DFT results

ordered GaSe0.25S0.75 (space group P3m1, No. 156), -2.4% biaxial strain parallel to (0001) by PBE+D3(BJ) -> mean atomic volume 21.4 Å^3/atom
rutile SnO2 (space group P42/mnm), +1.5% biaxial strain in the (001) plane by LAK -> direction-averaged hole mass mh (harmonic mean) 1.518 m_0
Hf2SnSiO8 (space group I-4m2) by PBEsol (remark: without LO-TO splitting) -> top zone-centre optical mode 934 cm⁻¹
AuIn5Se8 (space group F-43m) by r2SCAN+D4 (remark: doubtful: it includes the strain energy of another functional's geometry) -> enthalpy of formation -0.60 eV atom⁻¹
NbW3S2Se6 (space group Cm, No. 8) by PBE+D3(BJ) (remark: doubtful: the average over energy may be far from the value at the Fermi level itself, and can even change the other way) -> electronic DOS in a window of about ±0.4 eV centered on the Fermi energy 0.270 states/eV per atom
V2WGe6 (space group C222) by PET-MAD-S 1.6 (machine-learned potential) -> mean atomic volume 14.5 Å^3/atom
ordered Hf0.25Zr0.5Ti0.25N (space group Pmm2, No. 25) by LDA (VWN) -> electronic DOS in a window of about ±0.2 eV centered on the Fermi energy 0.286 states/eV per atom
Cs2HgBiF6 (space group Fm-3m, No. 225) by PBE -> total density of states (TDOS) at EF 0.355 states/eV per atom
VNbO4 (space group I-4m2, No. 119) by SCAN (remark: doubtful: it includes the strain energy of another functional's geometry) -> enthalpy of formation -2.84 eV atom⁻¹
TlSe-type KInS2 by WC -> electron effective mass 0.29 m_0
Ag2BiS3 (space group P2_1/c, No. 14) by PET-OMat-S (machine-learned potential) -> enthalpy of formation -0.14 eV atom⁻¹
rutile-type SiO2, uniaxial [100] strain of +3% by HSE06@PBE -> calculated band gap 7.39 eV [measured: unstrained SiO2 (P42/mnm): optical gap = 8.75 eV (single crystal, 290 K, optical absorption threshold)]
Al3NPAs (space group P3m1), -0.75% uniaxial strain along [0001] by PBE+D3 -> strain energy 0.422 meV/atom, longitudinal stress in uniaxial tension (+) or compression (−) -1.018 GPa
RuNiSi4 (space group R-3m, No. 166), at 2.5 GPa by PW91 -> electronic DOS in a window of about ±0.2 eV centered on the Fermi energy 0.341 states/eV per atom
NiPt3Pd2Au2 (space group Fmm2, No. 42) by AM05 -> calculated band gap 0.00 eV
ZrTiSn2S4Se4 (space group P3m1) by rev-vdW-DF2 -> ρ 4.787 g cm⁻³, average nearest-neighbor distance 2.618 Å, a-axis lattice constant 3.701 Å, c lattice constant 24.00 Å, mean Ti-site bond distance (CN = 6) 2.495 Å
FeCl3 (space group Pm-3m, No. 221), at 6 GPa by PBE -> net magnetization 0.00 μ_B/atom
NbC (space group P63/mmc) by PBE (remark: doubtful) -> average Fermi velocity 4.243 10⁵ m/s
ordered Hg0.2Zn0.8Te (space group I-4, No. 82) by Stillinger-Weber (force field) -> softest optical mode frequency at q = 0 (negative if unstable) 63.93 cm⁻¹
C14 TaMn2 by PBEsol -> enthalpy of formation -0.28 eV atom⁻¹ [measured: formation enthalpy = -43 kJ/mol (give or take 0.026, by direct synthesis calorimetry)]
CoPd2Ni3 (space group Amm2, No. 38), -3.6% biaxial strain parallel to (001) by PBE -> electronic DOS in a window of about ±0.2 eV centered on the Fermi energy 1.331 states/eV per atom, spin polarization near EF -74.61 %, maximum atom-resolved spin moment 1.874 μB, direction-averaged in-plane stress σip (positive for tension) -8.900 GPa
defect chalcopyrite HgGa2S4 by PBEsol -> mean atomic volume 22.5 Å^3/atom [measured: volume = 22.21 Å³/atom (diffraction)]
ordered In0.5Ga0.5As (space group P3m1, No. 156), -0.5% biaxial strain parallel to (0001) by PBE -> strain energy 0.524 meV/atom, direction-averaged in-plane stress σip (positive for tension) -0.606 GPa
Pd6Ge2Si (space group P-62m, No. 189), (0001) in-plane biaxial strain of +3.6%, no out-of-plane cell relaxation by PBEsol -> electronic DOS in a window of about ±0.2 eV centered on the Fermi energy 0.277 states/eV per atom
ZrNbN2 (space group P-6, No. 174) by SevenNet-l3i5 (machine-learned potential) -> second-order elastic constant C44 112.0 GPa, ν_VRH 0.320, speed of sound (longitudinal, polycrystalline) 7.500 km s⁻¹, aggregate shear-wave velocity VS 3.860 km s⁻¹, θD from elastic constants 555.4 K
8H-SiC, +1.6% biaxial strain parallel to (10-10) by PBEsol -> direction-averaged hole mass mh (harmonic mean) 0.626 m_0, strain energy 8.537 meV/atom, direction-averaged in-plane stress σip (positive for tension) 8.320 GPa [measured: SiC (6H, P63mc): hole mass = 1 m_e (p-type, Hall measurements)]
ordered W0.5Mo0.5Se1.5Te0.5 (space group P3m1, No. 156), under uniaxial strain of -2.25% in the [1-100] direction, other dimensions fixed by HSE06@PBE -> calculated smallest direct gap 1.726 eV
AlBN2 (space group P3m1), -3% uniaxial strain along [11-20] by GW (G0W0@PBE) -> calculated smallest direct gap 6.469 eV
GaAlNAs (space group P3m1, No. 156), -2% biaxial strain parallel to (0001) by PBEsol -> electronic DOS in a window of about ±0.2 eV centered on the Fermi energy 0.153 states/eV per atom, strain energy 8.035 meV/atom, direction-averaged in-plane stress σip (positive for tension) -4.017 GPa
RuIr2Ni (space group P3m1, No. 156) by PBEsol -> electronic DOS in a window of about ±0.2 eV centered on the Fermi energy 1.199 states/eV per atom, average Fermi velocity 3.568 10⁵ m/s, direction-averaged Drude plasma frequency 6.661 eV, Drude plasma frequency for light polarized in the basal plane 6.870 eV, Drude plasma energy ħω_p along the c axis 6.221 eV, directionally averaged resistivity–mean free path product 5.361 10⁻¹⁶ Ω m²
Au3InGa2C3 (space group P-62m, No. 189) by PBE (remark: doubtful: it includes the strain energy of another functional's geometry) -> enthalpy of formation 0.58 eV atom⁻¹
PbSe, ultrathin sheet, uniaxial ΔL/L0 = -1% along the in-plane direction orthogonal to a shortest lattice vector by r²SCAN (remark: without LO-TO splitting) -> top zone-centre optical mode 177 cm⁻¹